At the DFT-PBEsol level, Ag7In3 (space group C2/m) (remark: doubtful) shows a density of states within about 0.2 eV of the Fermi level of 0.252 states/eV per atom.

According to DFT (LDA), Ru3CuAl2 (space group P3m1) has a volume of 13 Å³/atom.

At the DFT-r2SCAN level, Ir21B6Sn2 (space group Fm-3m) shows a density of 18.97 g/cm³, a mean distance to the nearest neighbour of 2.321 Å, a lattice constant a of 11.50 Å and a mean distance from the Ir site to its first shell of neighbours of 2.370 Å.

According to DFT-HSE06, Ba3In2O6 (space group I4/mmm) (-1.6% biaxial strain in the (001) plane) has a calculated smallest direct gap of 3.042 eV and a median energy of the optical transitions of 9.541 eV.

According to DFT-PBEsol, Hg4SrAs2 (space group R-3m) (-2.4% uniaxial strain along [11-20], other dimensions held) (remark: doubtful) has an energy relative to the unstrained cell of 3.473 meV/atom.

According to DFT-HSE06, ordered Ba0.5Sr0.5AgP (space group P-3m1) has a calculated smallest direct gap of 1.030 eV.

According to MACE-MPA-0 (machine-learned potential), CuInSn2O6 (space group R3) has an elastic constant C44 of 34.38 GPa, a Poisson's ratio (Hill average) of 0.321, a longitudinal speed of sound in a polycrystal of 5.120 km/s, a transverse speed of sound in a polycrystal of 2.627 km/s and an elastic Debye temperature of 374.6 K.

At the DFT-r2SCAN level, Nb7C2N5 (space group Immm) (-2% biaxial strain in the (010) plane) shows a longest distance from N to its first shell of neighbours of 2.228 Å and a strain normal to the (010) plane of 1.046 %.

At the CHGNet 0.3.0 (machine-learned potential) level, LaNi7O12 (space group Im-3) shows a bulk modulus of 145 GPa.

At the rev-vdW-DF2 level, ZrTaGa4 (space group P6/mmm) (on the lattice of ZrScGa4) shows a density of states within about 0.2 eV of the Fermi level of 0.800 states/eV per atom.

According to MS-B86bl, Mg2Pt9Au (space group P4/mmm) has a density of states within about 0.4 eV of the Fermi level of 0.744 states/eV per atom.

At the DFT (LDA) level, C5H8F4N2O (space group C2/c) (at 0.5 GPa) shows a calculated smallest direct gap of 4.029 eV.

According to DFT-PBEsol, ordered Cs0.5Rb0.5CdSb0.5As0.5 (space group Amm2) has a formation energy of -0.4 eV/atom.

According to AM05, LiGaS2 (space group Fdd2) has a calculated band gap of 3.0 eV. In the lab, LiGaS2 (orthorhombic Pna21) shows a band gap of 4.15 eV (single crystal, optical absorption).

At the BEEF-vdW level, Ti2CuAl2 (space group R3m) (-2% uniaxial deformation along [0001]) shows a density of states within about 0.2 eV of the Fermi level of 0.765 states/eV per atom.

At the r2SCAN+SOC level, NpAsS (space group P4/nmm) ((001) biaxial strain, ε = +0.5%) shows a magnetic moment of 1.2 μB/atom.

At the DFT-PBEsol level, Cu2Sb-type MnAlGe (space group P4/nmm) (+1% uniaxial strain along [100]) shows a magnetic moment of 0.6 μB/atom. Experimentally, unstrained MnAlGe (Cu2Sb type, P4/nmm) has a saturation moment per atom of 0.567 μB.

According to DFT-r2SCAN, SnZrO3 (space group P4mm) (+0.5% uniaxial deformation along [110]) has a volume of 15 Å³/atom.

At the r2SCAN+D3(BJ) level, C18H12N4 (space group P-1) (at 1.5 GPa) shows a longest distance from C to its first shell of neighbours of 1.437 Å and a change in volume of -9.524 %.

At the r2SCAN+D3(BJ) level, LaHBrI (space group P-3m1) (keeping the YHBrI lattice) shows a bulk modulus of 46 GPa.

According to AM05, Mn2CoSn3 (space group Cmmm) has a density of states within about 0.2 eV of the Fermi level of 0.780 states/eV per atom, a spin polarisation near the Fermi level of -51.31 % and a largest spin moment on one atom of 2.187 μB.

At the DFT-r2SCAN level, LaScO (space group P4/nmm) shows a lowest optical phonon at the zone centre (negative if imaginary) of 46.70 cm⁻¹.

According to DFT-r2SCAN, IrRu4Ni3 (space group P2/m) has an elastic Debye temperature of 496.3 K.

According to rVV10, C20H17N3O3 (space group P1) (remark: doubtful) has an electron effective mass of 4.45 m_e.

At the DFT-r2SCAN level, PtHgF6 (space group R-3) shows a formation energy of -1.6 eV/atom.

At the MN15-L level, BaPbF6 (space group R-3) shows an electron effective mass of 0.70 m_e.

According to DFT-PBEsol, ordered Ag2Si0.25Ge0.75S3 (space group P1) has a hole mass (harmonic mean over directions) of 1.710 m_e.

According to DFT-HSE06, UCdO4 (space group Cmmm) (+0.8% uniaxial deformation along [001]) has a calculated smallest direct gap of 3.898 eV.

According to DFT-r2SCAN, BaSr2Ca3 (space group P4/mmm) (+2% biaxial strain in the (100) plane, other dimensions held) has a density of states within about 0.2 eV of the Fermi level of 1.491 states/eV per atom, an energy relative to the unstrained cell of 3.293 meV/atom and a mean in-plane stress, positive in tension of 0.471 GPa.

At the DFT-r2SCAN level, Sr2Ca3Ni2 (space group C2/m) shows a formation energy of 0.0 eV/atom.

According to SCAN, Hf2S3 (space group C2/m) has a calculated band gap of 0.0 eV.

According to DFT-r2SCAN, La6CoSn2 (space group P-62m) (-0.75% biaxial strain in the (0001) plane) has a density of states within about 0.2 eV of the Fermi level of 1.254 states/eV per atom, an energy relative to the unstrained cell of 0.819 meV/atom and a mean in-plane stress, positive in tension of -0.555 GPa.